Calculated properties

- Mg2ZnAs2 [P3m1]: r2SCAN+rVV10 modulus of elasticity in shear 32 GPa, elastic modulus 83 GPa
- (1 1 1) LaAgZnAs2 surface [P2/m]: r2SCAN+rVV10 IP 4.02 eV
- KNi2Ga9 [P6/mmm]: r²SCAN atomic volume 17.6 Å^3/atom
- (01-11) Hf2(CN2)N2 surface [P-3m1]: r²SCAN IP 5.74 eV
- SrGeOSe2 [P212121]: r2SCAN+rVV10 magnetization M 0.00 μB/atom
- Mg2InSbN4 [Pmn21]: r²SCAN maximum directional lattice thermal conductivity at 300 K from the Boltzmann transport equation with r2SCAN 60.93 W/m-K
- Na2ZnSiTe4 [I-42m]: r2SCAN+rVV10 a-axis lattice thermal conductivity at 300 K (r2SCAN, phonon BTE) 0.45 W/m-K, lattice thermal cond. κ_latt ∥ b (T = 300 K, r2SCAN, Boltzmann eq.) 0.45 W/m-K, c-axis κ_lat at 300 K from first-principles Boltzmann transport (r²SCAN) 1.22 W/m-K, phonon mean free path at 50% cumulative lattice thermal conductivity at 300 K (BTE, r2SCAN) 6.7 nm, Tr(κ_L)/3 of the isotopically pure material at 300 K (BTE, r2SCAN functional) 0.72 W/m-K, relative weight of four-phonon processes in the scattering of heat-conducting phonons at 300 K (r2SCAN Boltzmann transport) 24.9 %
- SiS [Cmcm]: r²SCAN atomic volume 23.3 Å^3/atom
- In2Ga4O9 [C2/m], temperature: 900, bands: hse06, carriers: electrons, doping: 19: perturbation theory (r2SCAN) optical dielectric constant (AMSET input) 3.9
- α-GeSe [Pnma]: HSE06, on the structure from r2SCAN+D4, of the electrons alone, at long wavelengths birefringence Δn calculated with HSE06 0.203, HSE06 refractive index 3.429; vs expt.: refractive index 4.25 (at 589 nm)
- Ni3Sn-type Ti3In, wavelength: 532, thickness: 10: GGA-PBEsol b* color value (+ yellow, − blue) 0.0, C* (CIE L*C*h) 2, solar-weighted absorptance of a planar surface 40 %, visible light transmittance of a film 10 nm thick 21 %, hyperbolic window width ΔE 0.00 eV, polarization contrast in reflectance at 532 nm 4 points
- β-CdIn2Se4 [I-4]: r2SCAN+rVV10 formation energy -0.71 eV atom⁻¹
- In2AlP3 [Imm2]: r2SCANh ion-clamped dielectric constant 8.25, frequency of the lowest-lying optic mode at the zone centre 73 1/cm, max. Gamma-point phonon frequency (incl. LO/TO splitting) 453 1/cm
- BaTiF6 [Fm-3m]: r2SCAN+U+rVV10, without spin-orbit coupling, at 300 K electron DOS mass 20.44 m₀, m*_DOS,h 36.78 m₀
- BaAg4Te3 [P4/mmm]: a photodiode's simulation (drift-diffusion, with HSE06's gap and carriers and r2SCAN+rVV10's spectrum) photodetector bandwidth 5.332 GHz, bandwidth × quantum efficiency 5.33 GHz, photocurrent density at saturation 759.9 A/cm², photodiode quantum efficiency (QE) at 850 nm 100 %
- SrCu3As2 [C2/m]: r²SCAN atomic volume 17.9 Å^3/atom
- MnFe2Ge3 [Cmmm]: r2SCAN+DMFT at 600 K with a fixed double counting, paramagnetic, with an assumed rate for phonons ρ(T = 600 K) calculated within DMFT 120 μΩ-cm, Seebeck coefficient S of the paramagnetic phase at T = 600 K from DMFT -4 μV K⁻¹
- (1 0 0) Cu3GaTe4 surface [I-42m]: r2SCAN+rVV10 surface energy per unit area 0.59 J/m^2
- ordered Cd0.2Zn0.8Se [I-4], bands: hse06, direction: fastest, kelvin: 300, field: 100, length: 50: ensemble Monte Carlo (on r2SCAN's valleys corrected by HSE06) maximum of the electron velocity–field curve 1.84 10⁷ cm/s, applied field needed to bring electrons to 90% of their highest drift velocity 21 kV/cm, field strength at which the electron drift velocity v_d peaks 27 kV/cm, drop in electron drift velocity from its peak to its value at twice the peak field 36 %, electron drift velocity v_d at E = 100 kV/cm 0.81 10⁷ cm/s, average electron energy at 100 kV/cm 1.300 eV
- orthorhombic CrVO4 [Cmcm]: HSE06 with independent particles HSE06 Abbe number 22.7, HSE06 high-frequency dielectric constant in the independent-particle approximation 4.52, α_HSE06(193 nm) 82.21 per μm
- Ti2AlSi3 [Amm2]: r2SCAN+rVV10 bulk modulus K 135 GPa
- Mg2HgSe3 [Imm2]: G₀W₀@r2SCAN G₀W₀ valence-band complexity factor 1.8, G0W0 hole effective mass along the lightest direction 0.34 m₀, m_h* (G0W0, heaviest direction) 6.04 m₀, assured N_v*K* for holes from single-shot GW 1.6, assured DOS mass m_d* for holes from G₀W₀ 1.08 m₀
- Cd3BeTe4 [P-43m]: a model fitted to full electron-phonon transport (PBEsol, on bands fitted to HSE06's, with spin-orbit coupling) peak directionally averaged thermoelectric power factor for holes, predicted by a model fit to full matrix elements 13 μW/(cm K²)
- VWO4 [C2/m]: Boltzmann equation in r2SCAN+U κ_C/(κ_P + κ_C) at T = 300 K (r2SCAN+U phonon BTE) 3.19 %, average phonon linewidth-to-frequency ratio at 300 K from the Boltzmann transport equation with r2SCAN+U 1.36 %
- Ba2FeReO6 [Fm-3m]: r²SCAN bulk modulus K 160 GPa; vs expt.: bulk modulus 152 GPa (powder, 295 K, synchrotron XRD in a diamond anvil cell to about 30 GPa)
- Li4CoMn3(PO4)4 [Pm]: r2SCAN+U maximum atomic magnetic moment μ_max 4.23 Bohr magnetons, saturation magnetization 0.08 T, energy change from FM to the most stable non-FM ordering -13 meV per magnetic atom
- cubic sodium tungsten bronze (NaWO3): r2SCAN+DMFT at 600 K (remark: with mostly assumed scattering) paramagnetic DMFT electronic thermal conductivity at 600 K 46.0 W/m-K
- CaYO(BO3) [Pnma]: r²SCAN (remark: without LO-TO splitting) top zone-centre optical mode 1345 1/cm
- FeNb2O6 [Pbcn]: PBEsol+DMFT at 600 K with no U on the anions E(α = 5 μm⁻¹) in DMFT (insulator) 2.8 eV, α_DMFT(λ = 633 nm) 3.2 per μm, 633 nm optical reflectivity within DMFT 21 %, paramagnetic band gap in the DMFT optical calculation 1.5 eV, solar-weighted absorptance of the 200-nm-thick insulator film from dynamical mean-field theory 28 %; vs expt.: optical gap 2.08 eV (columbite, Fe2+ to Nb5+ charge-transfer transition)
- Ho3N2Se [P-3m1], spin-orbit: if heavy: r2SCAN with the coupling to phonons r2SCAN electronic specific heat coefficient γ, including any spin-orbit correction 3.12 mJ/(mol K²)
- (11-20) TlZn3GaO6 surface [R3m]: r²SCAN surface energy per unit area 0.94 J/m^2
- LaYPd4 [Cmcm]: r²SCAN r2SCAN square-wire resistivity ρ (w = 8 nm, T = 300 K, any SOC correction included) 37.8 μΩ-cm, Drude relaxation time at 300 K (r2SCAN, with any spin-orbit correction) 27.7 fs, phonon-limited resistivity at 77 K from the Ziman formula (r2SCAN, including any spin-orbit correction) 4.00 μΩ-cm, ω_p (r2SCAN + SOC correction, if any) 2.94 eV, temperature coefficient of resistivity (TCR) due to electron-phonon scattering at 300 K 0.348 % per K, resistivity along the most resistive direction divided by that along the least resistive (r²SCAN, any spin-orbit correction included) 1.61